Simulation summary

Li4YMg12Al12 in I-43m | r2SCAN | B0 53 GPa
Sr2LaZnTe2 in P-3m1 | r2SCAN | B0 34 GPa
Sr2CeO4 in Pnma | r2SCAN | B0 37 GPa
SnIrTe in P213 | r2SCAN+rVV10 | B0 128 GPa
NaBiSe2 in P41212 | r2SCAN+rVV10 | B0 30 GPa
Na2MgTe2 in Ibam | r2SCAN+rVV10 | B0 22 GPa
Ga2Al5 in P-3m1 | r2SCAN | B0 84 GPa
Li2CN2 (dilithium cyanamide) in R-3 | r2SCAN | B0 32 GPa
Ce3MnC3 in Cmcm | r2SCAN | B0 99 GPa
La4AlS3 in Pm-3m | PBEsol | B0 73 GPa
Cs3SrSiS4Br in P21/c | r2SCAN | B0 15 GPa
ReIrSi3 in Pbcn | r2SCAN | B0 235 GPa
Ba4RuO6 in R-3c | r2SCAN | B0 88 GPa
SmAl2C2 in Pnma | r2SCAN | B0 149 GPa
tetragonal inverse spinel zinc orthogermanate | r2SCAN | B0 187 GPa; vs measured: Zn2GeO4 (R-3): bulk modulus = 117.8 GPa (powder, 295 K, synchrotron X-ray diffraction in a diamond anvil cell)
stannite Cu2ZnSiTe4 in I-42m | r2SCAN+rVV10 | B0 60 GPa
CuPdTe2 in P-3m1 | PBEsol | B0 102 GPa
Cu4Se5S in Pmmn | r2SCAN | B0 72 GPa
AgCu2TaSe4 in P-42m | r2SCAN | B0 31 GPa
Be5O4F2 in Amm2 | r2SCAN | B0 164 GPa
SrBi2O6 in P-31m | r2SCAN | B0 83 GPa
MnPdO4 in Fdd2 | r2SCAN+U | B0 220 GPa
HfRu3C in Pm-3m | r2SCAN | B0 285 GPa
Th(TeO3)2 in P21/c | r2SCAN+rVV10 | B0 46 GPa